Calculated properties

GGA-PBEsol run on Ca3IrAl3Si2 (P-62m) finished: energy of formation = -0.58 eV/atom
HSE06 run on Pt5NiAs (Pmmm), Sb substituting for As, 1 in 4 finished: net spin moment of the cell = 0.000 μB
r²SCAN run on L12 Fe3Ge, antimony-for-germanium substitution, on 1 of 8 sublattice sites finished: density of states within about 0.4 eV of the Fermi level = 0.452 states/eV per atom, spin polarisation near the Fermi level = -11.83 %, largest spin moment on one atom = 2.756 μB
TM run on bismuth orthosilicate (I-43d) finished: calculated widest gap near the Fermi level = 4.117 eV, calculated gap between filled and empty levels = 4.117 eV; vs experiment: optical gap 4.35 eV (single crystal, transmission cut-off wavelength)
HSE06 run on BaSr2LaRuZnO8 (Amm2) finished: mean distance from Ba to its nearest neighbour = 2.567 Å
HSE06 run on In2AlAs3 (P2_1), neutral arsenic vacancy (next to 1 Al and 3 In), 48-atom supercell, referenced to the pure elements (remark: doubtful: it includes the strain energy of another functional's geometry) finished: defect formation energy = 3.36 eV
PBEsol+D3(BJ) run on Bi8Te3SeS2 (Pm) (remark: doubtful: it includes the strain energy of another functional's geometry) finished: energy of mixing from Bi4Se2S and Bi4Te2S in the R-3m structure = 3.418 meV/atom
GGA-PBEsol run on Pd5CuSe8 (I-4m2), neutral interstitial carbon, 28-atom simulation cell finished: density of states within about 0.4 eV of the Fermi level = 0.471 states/eV per atom
GGA-PBEsol run on Mg2LaSi2 (P4/mmm), neutral silicon vacancy, 40-atom supercell, referenced to the pure elements finished: defect formation energy = 1.38 eV
HSE06 run on Nb3Co4Ge4 (Immm) finished: volume = 13.6 Å³/atom
LDA run on (110)-oriented La3Ni2Si3 surface (Cmcm), d_slab = 7.6 Å finished: density of states within about 0.2 eV of the Fermi level = 0.865 states/eV per atom
rVV10 run on HfSTe (P3m1), nanosheet, 1 ML finished: energy of formation = -1.11 eV/atom